Calculated properties

Q: What does DFT-HSE06 give for the V_In (q = 0) defect in AgHg2InSe4 (I-42m, no. 121) (supercell size: 32 atoms)?
A: The calculated widest gap in the density of states around E_F is 0.449 eV and the calculated highest occupied to lowest unoccupied eigenvalue gap is 0.000 eV.

Q: What does PBE0-1/3 give for the Cr_Fe defect in LiLa2FeO6 (R-3, no. 148) (on 1 of 4 sublattice sites) (remark: not the ground state)?
A: The calculated widest gap in the density of states around E_F is 3.824 eV, the calculated highest occupied to lowest unoccupied eigenvalue gap is 3.824 eV, the net magnetic moment of the simulation cell (spin only) is 10 Bohr magnetons and the maximum spin magnetic moment on a single atom is 2.852 Bohr magnetons.

Task: estimate the DFT-HSE06 result for Cu2FeSiSe4 (Fmm2, no. 42).
Answer: calculated widest gap in the density of states around E_F 2.021 eV, calculated highest occupied to lowest unoccupied eigenvalue gap 2.021 eV and maximum spin magnetic moment on a single atom 3.580 Bohr magnetons

Task: estimate the SCAN0 result for RbK2TlCl4 (P2/m).
Answer: calculated widest gap in the density of states around E_F 6.076 eV and calculated highest occupied to lowest unoccupied eigenvalue gap 6.076 eV

Task: estimate the r2SCAN+D3(BJ)-ATM result for the In_Si defect in copper zinc silicon sulfide (Pc, no. 7) (on 1 of 4 sublattice sites).
Answer: calculated widest gap in the density of states around E_F 1.940 eV and calculated highest occupied to lowest unoccupied eigenvalue gap 0.000 eV
When undoped Cu2ZnSiS4 (orthorhombic wurtz-stannite, Pmn21) is measured, the optical gap is 3.25 eV (optical band edge).

Task: estimate the TPSS result for SrTa2O6 (P4/mmm).
Answer: calculated widest gap in the density of states around E_F 2.234 eV and calculated highest occupied to lowest unoccupied eigenvalue gap 2.234 eV
Experimentally, SrTa2O6 (orthorhombic, Pnma) has a band gap of 4.4 eV.

Q: What does DD-r2SCANH give for orthorhombic yttrium indium oxide?
A: The calculated widest gap in the density of states around E_F is 5.383 eV and the calculated highest occupied to lowest unoccupied eigenvalue gap is 5.383 eV.
In the lab, YInO3 (P63cm) shows a band gap of 3.8 eV (powder, diffuse reflectance edge).

Q: What does DFT-HSE06 give for ordered In0.25Al0.75P (Pm, no. 6)?
A: The calculated widest gap in the density of states around E_F is 2.275 eV and the calculated highest occupied to lowest unoccupied eigenvalue gap is 2.275 eV.

Task: estimate the HISS result for the Sb_Ge defect in wurtzite-derived manganese germanium nitride (on 1 of 8 sublattice sites) (remark: doubtful: the run may have ended in a false, metastable or unconverged electronic or spin state).
Answer: calculated widest gap in the density of states around E_F 1.725 eV and calculated highest occupied to lowest unoccupied eigenvalue gap 0.935 eV
Measurements on undoped MnGeN2 (Pna21) find a band gap of 2.5 eV (powder, diffuse reflectance).

Q: What does DD-r2SCANH give for hexagonal Ga2S3 (P61)?
A: The calculated widest gap in the density of states around E_F is 3.494 eV and the calculated highest occupied to lowest unoccupied eigenvalue gap is 3.494 eV.
When Ga2S3 (Cc) is measured, the band gap is 3.2 eV.

Task: estimate the TPSSh result for the Al_Ga defect (site 3 of 3) in ordered In0.125Ga0.875Sb (Fmm2, no. 42) (doped with 7.14% aluminum) (remark: doubtful: differences from other cells or methods may come from unequal k-meshes, smearings or other settings).
Answer: calculated widest gap in the density of states around E_F 0.549 eV and calculated highest occupied to lowest unoccupied eigenvalue gap 0.549 eV

Q: What does DFT-HSE06 give for the H_i (q = 0) defect in MgZn6O7 (Cm, no. 8) (supercell size: 28 atoms)?
A: The calculated widest gap in the density of states around E_F is 2.325 eV and the calculated highest occupied to lowest unoccupied eigenvalue gap is 0.000 eV.